DFT results

formula & space group & case & experiment & method & result \\
\hline
CsBr & P63/mmc & on the lattice of CsI & unstrained CsBr (Pm-3m): band gap = 7.3 eV & DFT-r2SCAN & calculated min. direct gap 4.460 eV \\
BeZn3Te4 & P-43m & -3% biaxial strain in the (001) plane & - & CAM-B3LYP & calculated min. direct gap 5.059 eV \\
rhombohedral ordered Sc$_{0.5}$Al$_{0.5}$N & R$\bar{3}$m, No. 166 & at 4 GPa & - & DFT-HSE06 & calculated min. direct gap 3.821 eV \\
trigonal Al$_2$BP$_2$As & P3m1, No. 156 & -1.5% biaxial strain in the (10-10) plane & - & WC & calculated min. direct gap 1.096 eV \\
rhombohedral gallium(II) sulfide (GaS) & R$\bar{3}$m, No. 166 & -1.5% uniaxial strain along [0001], other dimensions held & GaS (3-layer polytype, R-3m): band gap = 2.55 eV (film, room-temperature photoluminescence) & HSE06+D3(BJ) & calculated min. direct gap 2.534 eV \\
orthorhombic MgHgBeS$_3$ & Imm2, No. 44 & -4.5% biaxial strain in the (001) plane & - & HSEsol+SOC & calculated min. direct gap 2.519 eV; E(ε) − E(0) 22.24 meV per atom; average in-plane stress (σ$_{xx}$ + σ$_{yy}$)/2 (tensile > 0) -4.176 GPa \\
InGa3N4 & P-4m2 & +2.25% uniaxial strain along [100], other dimensions held & InGa3N4 (alloy, P63mc): band gap = 2.55 eV (film, 105 nm, 295 K, optical transmission) & DFT-HSE06 & calculated min. direct gap 1.848 eV \\
rhombohedral La$_6$MoO$_{12}$ & R$\bar{3}$, No. 148 & at 6 GPa & - & DFT (LDA) & calculated min. direct gap 2.458 eV \\
tetragonal LaNaOSe & P4/nmm, No. 129 & on the lattice of LaAgOSe & - & DD-RSH-CAM & calculated min. direct gap 4.493 eV \\
tetragonal Ga$_4$NPAs$_2$ & P$\bar{4}$m2, No. 115 & - & - & DFT-HSE06 & calculated min. direct gap 0.814 eV \\
rhombohedral ordered Sc$_{0.5}$In$_{0.25}$Ga$_{0.25}$N & R3m, No. 160 & - & - & GW (G0W0@r2SCAN) & calculated min. direct gap 2.533 eV \\
tetragonal LiBiF$_4$ & I4$_1$/amd, No. 141 & - & - & HSE12s & calculated min. direct gap 6.492 eV; hole conductivity effective mass (directional harmonic mean) 3.125 m₀ \\
monoclinic AgCNS & - & - & - & DFT-HSE06 & calculated min. direct gap 3.832 eV \\
tetragonal CsNaS & P4/nmm, No. 129 & - & - & DFT-r2SCAN & calculated min. direct gap 3.174 eV \\
trigonal GaAl$_2$P$_2$As & P3m1, No. 156 & +2.25% biaxial strain in the (0001) plane, other dimensions held & - & TASK & calculated min. direct gap 2.307 eV \\
monoclinic In$_4$Al$_3$P$_6$Bi & Cm, No. 8 & - & - & DFT-HSE06 & calculated min. direct gap 1.229 eV \\
triclinic AlSeCl$_7$ & P1, No. 1 & at 4 GPa & - & HSE06+D3(BJ) & calculated min. direct gap 4.126 eV \\
orthorhombic ordered In$_{0.8}$Al$_{0.2}$Sb$_{0.6}$As$_{0.4}$ & Imm2, No. 44 & on the lattice of Ga4AlSb3As2 & - & WC & calculated min. direct gap 0.689 eV \\
trigonal GaSnSe$_3$ & P$\bar{3}$1m, No. 162 & +1.5% biaxial strain in the (0001) plane & - & HSE06+D3(BJ) & calculated min. direct gap 1.053 eV; E(ε) − E(0) 4.962 meV per atom; average in-plane stress (σ$_{xx}$ + σ$_{yy}$)/2 (tensile > 0) 2.184 GPa \\
tetragonal ordered Mg$_{0.2}$Zn$_{0.8}$S$_{0.6}$Te$_{0.4}$ & I$\bar{4}$m2, No. 119 & on the lattice of MgCd4S3Te2 & - & DFT-HSE06 & calculated min. direct gap 1.690 eV \\
tetragonal Si$_5$C$_3$ & I$\bar{4}$2m, No. 121 & +1.5% uniaxial strain along [001] & - & Hartree-Fock & calculated min. direct gap 6.883 eV \\
monoclinic strontium metatantalate (SrTa$_2$O$_6$) & C2/m, No. 12 & +3.6% shear strain between [100] and [010] & unstrained SrTa2O6 (orthorhombic, Pnma): band gap = 4.4 eV & Hartree-Fock & calculated min. direct gap 14.49 eV \\
monoclinic ordered Sc$_{0.5}$Ga$_{0.5}$N & C2/m, No. 12 & on the lattice of ScInN2 & - & DFT-HSE06 & calculated min. direct gap 2.012 eV \\
hexagonal KGaSi & P6$_3$/mmc, No. 194 & - & - & DFT-PBEsol & calculated min. direct gap 0.676 eV \\